{"compound": "Tl4AgGaTe4", "space_group": "C2", "method": "DFT (r2SCAN)", "atomic volume [A^3/atom]": 34.0}
{"compound": "Pd3CuZn5", "space_group": "I4mm", "method": "DFT (r2SCAN)", "magnetization M [μ_B/atom]": 0.00}
{"compound": "WOF2", "space_group": "I4/m", "method": "r2SCAN+U", "magnetization M [μ_B/atom]": 0.00}
{"compound": "MgZnS2", "space_group": "P-4m2", "system": "temperature: 300", "method": "Boltzmann equation in r2SCAN", "r2SCAN BTE lattice thermal conductivity at 300 K, averaged over x, y and z [W m⁻¹ K⁻¹]": 17.54, "lowest directional κL at 300 K (r2SCAN) [W m⁻¹ K⁻¹]": 15.0, "max-to-min anisotropy ratio of the phonon thermal conductivity at 300 K from r²SCAN BTE calculations": 1.25, "mean relative phonon linewidth at 300 K (BTE, r2SCAN) [%]": 0.96, "relative coherence contribution to the lattice thermal conductivity at 300 K (BTE, r2SCAN) [%]": 0.52}
{"compound": "Fe4NiRh", "space_group": "P3m1", "method": "DFT (r2SCAN)", "E_form [eV per atom]": -0.09}
{"compound": "Ca2Si5N8", "space_group": "Cc", "method": "DFT (r2SCAN)", "E_form [eV per atom]": -1.41}
{"compound": "BaSr2Hf6N9", "space_group": "P6_3/mmc", "method": "DFT (r2SCAN)", "E_form [eV per atom]": -1.71}
{"compound": "SnAs2", "space_group": "Pbam", "system": "temperature: 300, bands: hse06, carriers: electrons, doping: 19", "method": "AMSET without the carriers' screening of phonons (r2SCAN's bands fitted to HSE06's, with spin-orbit coupling)", "thermoelectric power from AMSET for 10¹⁹ electrons/cm³ at 300 K [uV/K]": -164}
{"compound": "ordered Cs0.75K0.25Se", "space_group": "Immm", "method": "hybrid DFT (HSE06)", "calculated E_gap [eV]": 1.73}
{"compound": "KLaW2O8", "space_group": "I-4", "method": "DFT (r2SCAN)", "calculated density [g/cc]": 6.29, "formation energy with respect to competing phases [meV/atom]": 16, "cohesive energy [eV per atom]": 6.38}
{"compound": "ordered ScCd0.5Zn0.5 (111)", "space_group": "Fm-3m", "method": "DFT (r2SCAN)", "E_surf [J/m2]": 1.44}
{"compound": "ReRhSi3", "space_group": "Pbcn", "method": "DFT-PBEsol", "calculated direct band gap [eV]": 0.17}
{"compound": "Ge2AsTe2", "space_group": "R3m", "method": "hybrid DFT (HSE06)", "calculated direct band gap [eV]": 0.50}
{"compound": "Zr3O3N2", "space_group": "Cmcm", "method": "r2SCAN with the gap of HSE06, with independent particles", "max. principal optical refractive index extrapolated to zero photon energy": 2.33, "effective single-oscillator energy [eV]": 7.2}
{"compound": "Pb2O3", "space_group": "P21/c", "method": "DFT (r2SCAN)", "LTC in the direction of easiest heat flow at 300 K from the phonon Boltzmann equation at the r2SCAN level [W m⁻¹ K⁻¹]": 2.14}
{"compound": "G-type Nd2Si2O7", "space_group": "P2_1/c", "system": "temperature: 300", "measured": "Nd2Si2O7 (P41): thermal conductivity 1.2 W/(m K) (polycrystal, 295 K, steady-state thermoreflectance)", "method": "DFT (r2SCAN)", "LTC in the direction of easiest heat flow at 300 K from the phonon Boltzmann equation at the r2SCAN level [W m⁻¹ K⁻¹]": 1.55, "r2SCAN-BTE orientationally averaged lattice thermal conductivity at 300 K in the isotopically pure limit [W m⁻¹ K⁻¹]": 1.46, "proportion of heat-carrying phonon scattering due to four-phonon interactions in an r2SCAN BTE calculation at 300 K [%]": 14.0, "r2SCAN BTE mean free path Λ50 at 50% thermal conductivity accumulation at 300 K [nm]": 7.0, "lattice thermal conductivity along the a axis at 300 K from the Boltzmann transport equation with r2SCAN [W m⁻¹ K⁻¹]": 1.42, "phonon thermal conductivity along b at 300 K from r²SCAN Boltzmann transport calculations [W m⁻¹ K⁻¹]": 1.40}
{"compound": "YMnNbO6", "space_group": "Cm", "method": "hybrid DFT (HSE06)", "calculated E_gap [eV]": 2.70}
{"compound": "Li2YAg2Te4", "space_group": "P-3m1", "method": "optB86b-vdW", "magnetization M [μ_B/atom]": 0.00}
{"compound": "La7Mo7O30", "space_group": "R3", "method": "r2SCAN+U", "E_form [eV per atom]": -2.84}
{"compound": "ReOsGaAl2Si", "space_group": "C2", "method": "HSEsol", "magnetization M [μ_B/atom]": 0.00}
{"compound": "Bi2InO6", "space_group": "P4_2/mnm", "method": "r2SCAN+rVV10", "E_form [eV per atom]": -1.28}
{"compound": "CoAu2AlO4", "space_group": "P-3m1", "system": "carriers: holes", "method": "PBEsol, with the gap widened to HSE06's", "electronic part of the relative permittivity after widening the bandgap to that of HSE06": 10.4, "static permittivity εs (HSE06-corrected band gap)": 14.2}
{"compound": "K7BaHfNb7O24", "space_group": "R3m", "method": "DFT (r2SCAN)", "magnetization M [μ_B/atom]": 0.00}
{"compound": "HfNiPtBe3", "space_group": "P2_13", "system": "temperature: 300", "method": "Boltzmann equation in r2SCAN", "r2SCAN BTE lattice thermal conductivity at 300 K, averaged over x, y and z [W m⁻¹ K⁻¹]": 10.22, "lowest principal lattice thermal conductivity at 300 K from the phonon Boltzmann equation with r2SCAN force constants [W m⁻¹ K⁻¹]": 10.22, "max-to-min anisotropy ratio of the phonon thermal conductivity at 300 K from r²SCAN BTE calculations": 1.00, "mean relative phonon linewidth at 300 K (BTE, r2SCAN) [%]": 0.71, "relative coherence contribution to the lattice thermal conductivity at 300 K (BTE, r2SCAN) [%]": 1.41}
{"compound": "Zr4N3Cl2", "space_group": "P-3m1", "method": "r2SCAN+D4", "magnetization M [μ_B/atom]": 0.00}
{"compound": "Ca3GeSe4", "space_group": "P4/mmm", "method": "r2SCAN+rVV10", "calculated density [g/cc]": 4.23, "cohesive energy [eV per atom]": 4.46}
{"compound": "Ba2CeThAs4", "space_group": "Imma", "method": "hybrid DFT (HSE06)", "calculated direct band gap [eV]": 0.73}
{"compound": "Ag2CuF8", "space_group": "P2_1/c", "method": "DFT (r2SCAN)", "bulk modulus [GPa]": 28}
{"compound": "AlSbSe", "space_group": "Pm", "method": "DD-r2SCANH with spin-orbit coupling", "calculated E_gap [eV]": 1.60}
{"compound": "AgBe3AlO5", "space_group": "R-3m", "method": "DFT (r2SCAN)", "magnetization M [μ_B/atom]": 0.00}
{"compound": "Ba7Cd2Zn4Hf4O21", "space_group": "I-4m2", "method": "a fit to the RPA's screening (on r2SCAN's bands)", "inverse screening length [Å⁻¹]": 1.37}
{"compound": "WMo3Re4", "space_group": "Pmm2", "method": "r2SCAN, harmonic", "minimum optical phonon frequency at q = 0 (r2SCAN, imaginary given as negative) [cm-1]": 87, "maximum Γ-point phonon frequency ω_max (r²SCAN, no non-analytic term correction) [cm-1]": 267, "min. cell-doubling phonon freq. (r2SCAN, imaginary as negative) [cm-1]": 41, "largest imaginary phonon frequency (r2SCAN, given as negative, 0 if none) [cm-1]": 0, "highest phonon frequency calculated with r2SCAN [cm-1]": 275, "average phonon frequency ⟨ω⟩ calculated with r2SCAN [cm-1]": 148}